Simulation summary

## MgSe<sub>3</sub>Te<sub>2</sub>Zn<sub>4</sub> in R3m, no. 160, (0001) plane strained biaxially by +2%
GGA-PBEsol results
V/N: 26 Å³/atom

## CCuF<sub>3</sub>O<sub>3</sub>S in R-3, no. 148
HSE06+D3(BJ) results
V/N: 13 Å³/atom

## Al<sub>3</sub>Ru<sub>2</sub> in P-3m1, no. 164
r²SCAN results
V/N: 15 Å³/atom

## platinum ditelluride (PtTe<sub>2</sub>) in P-3m1, no. 164
HISS results
V/N: 26 Å³/atom
experiment: volume 24.43 Å³/atom (diffraction)

## BaPt2Li4 in I4/mmm
GGA-PBEsol results
V/N: 17 Å³/atom

## SSeTeZn<sub>3</sub> in Cm, no. 8
r2SCAN+D4 results
V/N: 23 Å³/atom

## CaAgIn in I4/mmm
GGA-PBEsol results
V/N: 25 Å³/atom

## Au<sub>3</sub>Zn in P-6m2, no. 187
GGA-PBEsol results
V/N: 16 Å³/atom
experiment: Au3Zn (Cmce): volume 16.26 Å³/atom (diffraction)

## Br<sub>2</sub>ClHK<sub>4</sub> in P2/m, no. 10, (001) plane strained biaxially by +2.25%
PET-MAD-S 1.6 (machine-learned potential) results
V/N: 33 Å³/atom

## cubic double perovskite strontium aluminum niobate, -0.8% [110] uniaxial strain
r²SCAN results
V/N: 12 Å³/atom

## AuPt<sub>7</sub> in Fm-3m, no. 225
WC results
V/N: 15 Å³/atom

## Cu<sub>2</sub>RuW in Amm2, no. 38
r²SCAN results
V/N: 13 Å³/atom

## RuCuGa2 in P4/mmm
MS1 results
V/N: 13 Å³/atom

## AuTiZr<sub>2</sub> in P4/mmm, no. 123
EAM (force field) results
V/N: 21 Å³/atom

## CsCl-type MnPd, (110) plane strained biaxially by +1%
PET-OMat-S (machine-learned potential) results
remark: not the ground state
V/N: 15 Å³/atom
experiment: unstrained MnPd (Pm-3m): volume 15.63 Å³/atom (diffraction)

## RbScO2 in I-42d
GGA-PBEsol results
V/N: 19 Å³/atom
experiment: RbScO2 (P63/mmc): volume 14.63 Å³/atom (diffraction)

## LaSe<sub>6</sub>Tl<sub>3</sub>Y<sub>2</sub> in C2/m, no. 12
GGA-PBEsol results
V/N: 29 Å³/atom

## MoPt in Pmma, no. 51, (010) plane strained biaxially by -2.4%
r²SCAN results
V/N: 15 Å³/atom

## Ag<sub>2</sub>GeMgSe<sub>2</sub>Te<sub>2</sub> in C2, no. 5
HISS results
V/N: 29 Å³/atom

## In<sub>2</sub>STe in Pmn2<sub>1</sub>, no. 31, -1.2% [001] uniaxial strain
GGA-PBEsol results
V/N: 27 Å³/atom

## Al<sub>3</sub>As<sub>2</sub>Ga<sub>2</sub>P<sub>3</sub> in R3m, no. 160, (0001) plane strained biaxially by -0.5%
GGA-PBEsol results
V/N: 21 Å³/atom

## NbS2 in C2/m
rev-vdW-DF2 results
V/N: 19 Å³/atom

## Zr2TiCu2In3 in Amm2
HSE03 results
V/N: 19 Å³/atom

## MgGa2GeN4 in I-42m
PET-OMat-S (machine-learned potential) results
V/N: 12 Å³/atom

## NbNiSn in F-43m, no. 216, at p = 4.5 GPa
GGA-PBEsol results
V/N: 17 Å³/atom

## AsIn<sub>4</sub>N<sub>3</sub> in Pm, no. 6
r2SCAN+SOC results
V/N: 18 Å³/atom

## Cl<sub>6</sub>K<sub>2</sub>S in C2/m, no. 12
HISS results
V/N: 26 Å³/atom

## PbSi<sub>5</sub>Sn<sub>2</sub> in P-42m, no. 111, -1.5% [001] uniaxial strain
r²SCAN results
V/N: 26 Å³/atom

## W2Co6Al3Cu in I4mm
GGA-PBEsol results
V/N: 12 Å³/atom

## Ag2CuBiO4 in P1
r²SCAN results
V/N: 15 Å³/atom

## clausthalite (lead(II) selenide), (110) plane strained biaxially by +2.4%
GGA-PBEsol results
V/N: 29 Å³/atom
experiment: unstrained PbSe (Fm-3m): volume 28.71 Å³/atom (diffraction)

## GeSi<sub>3</sub>TaW in P4mm, no. 99, (100) plane strained biaxially by -0.8%
r²SCAN results
V/N: 14 Å³/atom